Simulation summary

Calculations on HoRu2Si2 (I4/mmm) with optPBE-vdW yield a theoretical E_gap of 0.00 eV.
Calculations on InGa3AlP4Sb (Pm) with ωB97X yield a theoretical E_gap of 5.00 eV.
With DFT-HSE06, we obtain for InBiO2 (P63/mmc) a theoretical E_gap of 0.00 eV.
Calculations on Cs2MgFeH6 (P-3m1) with SG4 yield a theoretical E_gap of 1.41 eV.
Calculations on Bi4Sb2Se9 (C2/m) with HSE06+D3 yield a theoretical E_gap of 0.86 eV.
With r²SCAN+D3(BJ), we obtain for the (10-10) surface of Hf3IrAl3Si2 (P-62m) (11.3 Å film) a theoretical E_gap of 0.00 eV.
With DFT-HSE06, we obtain for a thin film exposing the (110) face of La2AuCu (~8 Å thick, indexed on the ordered crystal's axes, outermost Au replaced by Hg) a theoretical E_gap of 0.00 eV.
Calculations on a 2D sheet of InSbSe3 (Cmc21) (1-layer-thick film) with HISS yield a theoretical E_gap of 1.06 eV. When bulk InSbSe3 (Pnma) is measured, the band gap is 0.92 eV (optical measurement).
Calculations on a (010) film of Cd2HgTe3 (about 14 Å thick ({110} on the underlying cubic axes), with Se for the outermost Te) with DFT-HSE06 yield a theoretical E_gap of 1.44 eV.
Calculations on the (010) surface of BaCo2Ga5 (Immm) (17.2 Å film) with DFT-r2SCAN yield a theoretical E_gap of 0.00 eV.
Calculations on the (110) surface of LaScGa2 (Fm-3m) (12.5 Å film) with HISS yield a theoretical E_gap of 0.00 eV.
With DD-r²SCANH, we obtain for NaSnF2Br (P21/m) a theoretical E_gap of 5.39 eV.
With DFT-PBEsol, we obtain for Sc2IrAgAl4 (Pm) a theoretical E_gap of 0.00 eV.
Calculations on a thin film exposing the (100) face of Rb2NiSb2 (~7 Å thick, indexed on the ordered crystal's axes, outermost Sb replaced by As) with DFT-HSE06 yield a theoretical E_gap of 1.45 eV.
With PBEsol+SOC, we obtain for the (001) surface of CrPdAs (Pnma) (3.8 Å film) a theoretical E_gap of 0.00 eV.
With DFT-HSE06, we obtain for PbZrSe3 (Pnma) a theoretical E_gap of 1.61 eV.